DFT results

rev-vdW-DF2 predicts that Ge2Mo3C3Sn2 in P3m1 has a lattice constant a of 3.342 Å, a length of lattice vector c of 18.21 Å, a crystal density of 6.660 g/cm³ and a mean nearest-neighbour (NN) spacing of 2.237 Å.

PBE predicts that InGa5PAs5 in Cm has a lattice constant a of 15.18 Å, a lattice constant b of 4.072 Å, a length of lattice vector c of 9.746 Å, a crystal density of 4.981 g/cm³, a mean nearest-neighbour (NN) spacing of 2.472 Å and a cell angle beta (conventional cell) of 105.8 °.

PBE predicts that TiHfCSi in R3m (pressurized to 6 GPa) has a lattice constant a of 3.139 Å, a length of lattice vector c of 19.57 Å, a crystal density of 7.945 g/cm³ and a mean nearest-neighbour (NN) spacing of 2.294 Å.

r2SCAN gives Cu4InBi in P-6m2 (at 12 GPa) a lattice constant a of 4.398 Å, a length of lattice vector c of 5.359 Å, a crystal density of 10.69 g/cm³, a mean nearest-neighbour (NN) spacing of 2.513 Å, a d_min(In–first shell) of 2.539 Å and a distance from indium to the furthest atom in its first coordination sphere of 2.821 Å.

PBE gives Fe2Cu9Bi2Sb in Amm2 a lattice constant a of 4.184 Å, a lattice constant b of 19.77 Å and a length of lattice vector c of 5.289 Å.

r2SCAN gives TaNbAs2 in Imm2 (+1.6% biaxial strain in the (100) plane) a lattice constant a of 3.394 Å, a lattice constant b of 3.513 Å, a length of lattice vector c of 11.94 Å, a crystal density of 9.883 g/cm³, a mean nearest-neighbour (NN) spacing of 2.634 Å and a d_min(As–first shell) of 2.631 Å.

PBE gives TaTi3Si4 in Pmmm (+0.5% biaxial strain in the (100) plane) a lattice constant a of 3.578 Å, a lattice constant b of 4.425 Å, a length of lattice vector c of 7.606 Å, a crystal density of 6.024 g/cm³, a mean nearest-neighbour (NN) spacing of 2.604 Å and a d_min(Ti–first shell) of 2.586 Å.

PBE+D3(BJ) predicts that Bi2Sb2S3Se3 in R3m (uniaxial strain ε = +1% along [1-100]) has a lattice constant a of 4.042 Å, a length of lattice vector c of 55.39 Å, a crystal density of 6.363 g/cm³, a mean nearest-neighbour (NN) spacing of 2.785 Å, a d_min(S–first shell) of 2.682 Å and a distance from sulfur to the furthest atom in its first coordination sphere of 2.741 Å.

Experiment gives unstrained YOF (rhombohedral, R-3m) a = 3.797, c = 18.89 Å (powder, hexagonal axes, X-ray diffraction) and a density of 5.23 g/cm³ (powder, X-ray density, X-ray diffraction). PBEsol predicts that rhombohedral yttrium oxyfluoride in R-3m (-1.2% equibiaxial strain in (0001)) has a lattice constant a of 3.716 Å, a length of lattice vector c of 18.96 Å, a crystal density of 5.444 g/cm³, a mean nearest-neighbour (NN) spacing of 2.277 Å, a d_min(F–first shell) of 2.392 Å and a distance from fluorine to the furthest atom in its first coordination sphere of 2.694 Å.

r2SCAN predicts that dicalcium ruthenate in Cmce (-1% equibiaxial strain in (001)) has a lattice constant a of 12.39 Å, a lattice constant b of 5.235 Å, a length of lattice vector c of 5.352 Å, a crystal density of 4.692 g/cm³, a mean nearest-neighbour (NN) spacing of 2.058 Å and a d_min(O–first shell) of 1.933 Å.

rev-vdW-DF2 predicts that AlB2N3 in P3m1 (pressurized to 2 GPa) has a lattice constant a of 2.639 Å, a length of lattice vector c of 16.10 Å, a crystal density of 3.099 g/cm³, a mean nearest-neighbour (NN) spacing of 1.618 Å, a d_min(N–first shell) of 1.524 Å and a distance from nitrogen to the furthest atom in its first coordination sphere of 1.856 Å.

PBEsol gives Sr2BiTaO6 in Amm2 a lattice constant a of 8.172 Å, a lattice constant b of 6.165 Å, a length of lattice vector c of 6.510 Å, a crystal density of 6.695 g/cm³, a mean nearest-neighbour (NN) spacing of 2.083 Å and a d_min(Bi–first shell) of 2.206 Å.

Experimentally, BePbF4 (Pnma) has a = 8.435, b = 5.341, c = 6.875 Å (diffraction, on the paper's own axes). rev-vdW-DF2 predicts that BePbF4 in Pnma has a lattice constant a of 8.988 Å, a lattice constant b of 5.389 Å, a length of lattice vector c of 7.244 Å, a crystal density of 5.532 g/cm³, a mean nearest-neighbour (NN) spacing of 1.691 Å and a d_min(Pb–first shell) of 2.345 Å.

PBEsol gives LaYNb2O8 in C2 a lattice constant a of 7.112 Å, a lattice constant b of 11.15 Å, a length of lattice vector c of 5.107 Å, a crystal density of 5.854 g/cm³, a mean nearest-neighbour (NN) spacing of 1.963 Å and a cell angle beta (conventional cell) of 130.6 °.

r2SCAN+D3(BJ) predicts that Pt2Se3Te in P-3m1 (+2% equibiaxial strain in (0001)) has a lattice constant a of 3.899 Å, a length of lattice vector c of 19.76 Å, a crystal density of 9.633 g/cm³, a mean nearest-neighbour (NN) spacing of 2.583 Å, a d_min(Pt–first shell) of 2.554 Å and a distance from platinum to the furthest atom in its first coordination sphere of 2.663 Å.

LDA predicts that Ir5Co3Al8 in Amm2 has a lattice constant a of 2.928 Å, a lattice constant b of 5.841 Å, a length of lattice vector c of 23.23 Å, a crystal density of 11.31 g/cm³, a mean nearest-neighbour (NN) spacing of 2.497 Å and a d_min(Co–first shell) of 2.435 Å.

PBEsol predicts that a freestanding sheet of In2GaSe3 has a lattice constant a of 3.904 Å, a lattice constant b of 20.33 Å, a mean nearest-neighbour (NN) spacing of 2.549 Å and a vertical distance between the top and bottom atoms of 5.517 Å.

PBE+D3(BJ) gives Ru2Se3Te in P3m1 a lattice constant a of 3.457 Å, a length of lattice vector c of 11.94 Å, a crystal density of 7.613 g/cm³ and a mean nearest-neighbour (NN) spacing of 2.513 Å.

PBEsol predicts that SiGe in P-6m2 has a lattice constant a of 3.910 Å, a length of lattice vector c of 12.83 Å, a crystal density of 3.939 g/cm³ and a mean nearest-neighbour (NN) spacing of 2.386 Å.

PBE predicts that Pr2Cr5Co6Ni6 in R-3m has a lattice constant a of 8.329 Å and a length of lattice vector c of 12.40 Å.

r2SCAN predicts that SnHfO4 in P-421m has a lattice constant a of 4.792 Å, a length of lattice vector c of 6.427 Å, a crystal density of 8.126 g/cm³, a mean nearest-neighbour (NN) spacing of 2.065 Å, a d_min(O–first shell) of 2.060 Å and a distance from oxygen to the furthest atom in its first coordination sphere of 2.085 Å.

PBEsol gives RuPtPdNi in Pmmm a lattice constant a of 3.762 Å, a lattice constant b of 3.765 Å, a length of lattice vector c of 3.778 Å, a crystal density of 14.31 g/cm³, a mean nearest-neighbour (NN) spacing of 2.661 Å and a d_min(Pt–first shell) of 2.661 Å.

r2SCAN gives Ta2CN in P3m1 (-1% equibiaxial strain in (0001)) a lattice constant a of 3.219 Å, a length of lattice vector c of 5.940 Å, a crystal density of 12.08 g/cm³, a mean nearest-neighbour (NN) spacing of 2.036 Å, a d_min(C–first shell) of 2.040 Å and a distance from carbon to the furthest atom in its first coordination sphere of 2.067 Å.

PBE predicts that Ir2Ni2GeSi in P-6m2 has a lattice constant a of 4.020 Å, a length of lattice vector c of 5.488 Å, a crystal density of 13.02 g/cm³ and a mean nearest-neighbour (NN) spacing of 2.442 Å.